1. rhombohedral Rb<sub>3</sub>Au<sub>3</sub>Sb<sub>2</sub> (space group R-3m): r2SCAN+rVV10 bulk modulus K 22 GPa
2. orthorhombic MnFeO(PO<sub>4</sub>) (space group Pnma): r²SCAN bulk modulus K 129 GPa
3. tetragonal Ce<sub>8</sub>Gd<sub>2</sub>O<sub>19</sub> (space group P-4m2): r2SCAN+U energy gain of the most stable altermagnetic configuration over the lowest non-altermagnetic one -1.4 meV per magnetic atom
4. monoclinic GeI<sub>2</sub>Cl<sub>2</sub> (space group C2/c): r2SCAN+rVV10 bulk modulus K 7 GPa
5. Mn4Al11 (space group P-1): PBEsol bulk modulus K 135 GPa
6. LiCuF2 (space group R-3m): r²SCAN net magnetization 0.00 Bohr magnetons per atom
7. rhombohedral Hf<sub>3</sub>MnFe<sub>8</sub> (space group R3m): r²SCAN E<sub>form</sub> -0.21 eV per atom
8. triclinic Pd(AsF<sub>6</sub>)<sub>2</sub> (space group P-1): r2SCAN+rVV10 ρ 4.38 g/cc, decomposition energy ΔE<sub>d</sub> (compound minus competing phases) -52 meV atom⁻¹, E<sub>coh</sub> 3.55 eV per atom
9. monoclinic Li<sub>2</sub>CrF<sub>6</sub> (space group P2<sub>1</sub>/c): the RPA on the spins' coupling (on r2SCAN+U's orbitals) (remark: too small to rank the orders) RPA energy difference ΔE = E(AFM) − E(FM) 0.0 meV per magnetic atom
10. MnCrF5 (space group C2/c): r2SCAN+U (remark: not an altermagnet) current spin polarization P (maximized over direction) 0.00 %, maximum altermagnetic splitting ΔE<sub>max</sub> 0.00 eV, average altermagnetic (AM) splitting of opposite-spin bands 0.000 eV
11. tetragonal In<sub>4</sub>GeSb<sub>2</sub>Te (space group I-42m), (102) facet: r²SCAN surface energy γ 0.46 J/m^2
12. trigonal Sr<sub>3</sub>P<sub>6</sub>O<sub>6</sub>N<sub>8</sub> (space group P-3): derived from diffusion Monte Carlo on cohesion (with LDA's fixed nodes) and from the RPA on formation and cohesion (on r2SCAN's orbitals) RPA underbinding in the cohesive energy 0.22 eV per atom
13. tetragonal Ti<sub>4</sub>MnBi<sub>2</sub> (space group I4/mcm): r²SCAN E<sub>form</sub> -0.30 eV per atom
14. orthorhombic Y<sub>3</sub>AlO<sub>6</sub> (space group Cmc2<sub>1</sub>): r²SCAN ρ 4.96 g/cc, decomposition energy ΔE<sub>d</sub> (compound minus competing phases) 15 meV atom⁻¹, E<sub>coh</sub> 7.04 eV per atom
15. Sr3BiO6 (space group R-3): r²SCAN volume per atom 17.5 Å³/atom
16. monoclinic ordered CdSiAs<sub>1.5</sub>P<sub>0.5</sub> (space group C2): HSE06 calculated bandgap 1.73 eV
17. orthorhombic Fe<sub>2</sub>Co<sub>3</sub>Al (space group Cmmm): r²SCAN calculated bandgap 0.00 eV
18. wurtzite GaP (space group P6<sub>3</sub>mc): the RPA on a second structure type (on r2SCAN's orbitals) RPA total energy of the NaCl-type polymorph relative to this structure 484 meV atom⁻¹
19. rhombohedral Hf<sub>4</sub>TiC<sub>5</sub> (space group R-3m), double counting: fixed, bands: pbesol, kelvin: 600: PBEsol+DMFT at 600 K with a fixed double counting, paramagnetic band gap of the paramagnetic state from DMFT 0.0 eV, ratio of the DMFT effective mass to the band mass 1.00, Sommerfeld coefficient γ per formula unit from DMFT 3.4 mJ/(mol K²), max. long-lived local moment m<sub>z</sub> (DMFT, PM phase) 0.00 μ_B, largest single-axis instantaneous local moment from dynamical mean-field theory 1.47 μ_B
20. SiSe (space group Pnma), (210) surface: r2SCAN+rVV10 ionization potential (IP) 5.45 eV
21. cubic PbPo (space group Fm-3m), (211) facet: r2SCAN+rVV10 surface energy γ 0.45 J/m^2
22. trigonal Y<sub>2</sub>Pd<sub>12</sub>Ge<sub>7</sub> (space group P-3), (21-31) facet: r²SCAN surface energy γ 1.26 J/m^2
23. monoclinic CuGaTeS (space group Cc): r2SCAN+rVV10 volume per atom 22.3 Å³/atom
24. Rb2Sn2O3 (space group R-3m): r2SCAN+rVV10 volume per atom 22.7 Å³/atom; vs lab value: volume 23.07 Å³/atom (diffraction)
25. AgIn2AsTe2 (space group I-4m2): r2SCAN+rVV10 shear modulus μ 17 GPa, modulus of elasticity in tension 45 GPa
26. trigonal CaZn<sub>2</sub>Sb<sub>2</sub> (space group P-3m1): HSEsol calculated min. direct gap 0.44 eV, ρ 5.53 g/cc, decomposition energy ΔE<sub>d</sub> (compound minus competing phases) -51 meV atom⁻¹; vs lab value: band gap 0.26 eV (polycrystal, thermal gap from the Seebeck maximum)
27. rhombohedral MgSnO<sub>3</sub> (space group R3c), (01-15) facet: r²SCAN (remark: may be polar) surface energy γ 1.93 J/m^2
28. triclinic CuMn<sub>2</sub>(PO<sub>4</sub>)<sub>2</sub> (space group P-1): r2SCAN+U net magnetization 0.69 Bohr magnetons per atom
29. monoclinic CsLiSO<sub>3</sub>·2H<sub>2</sub>O (space group Cm): r2SCAN+rVV10 E<sub>form</sub> -1.51 eV per atom
30. PrAu2Al (space group Pnma): r²SCAN volume per atom 21.1 Å³/atom
31. orthorhombic Ti<sub>8</sub>Rh<sub>7</sub>Al<sub>15</sub> (space group Imm2): PBEsol+DMFT at 600 K with a fixed double counting, paramagnetic band gap of the paramagnetic state from DMFT 0.0 eV, ratio of the DMFT effective mass to the band mass 1.17, Sommerfeld coefficient γ per formula unit from DMFT 53.2 mJ/(mol K²), largest single-axis instantaneous local moment from dynamical mean-field theory 1.68 μ_B, max. long-lived local moment m<sub>z</sub> (DMFT, PM phase) 0.20 μ_B
32. orthorhombic Ti<sub>3</sub>Zn<sub>2</sub>Ga (space group Cmmm): r²SCAN largest atom-resolved magnetic moment 0.82 μ_B, spontaneous magnetization 0.00 T, Fermi-level spin polarization magnitude 0.00 %, min(E<sub>non</sub>-FM) − E<sub>FM</sub> -9 meV per magnetic atom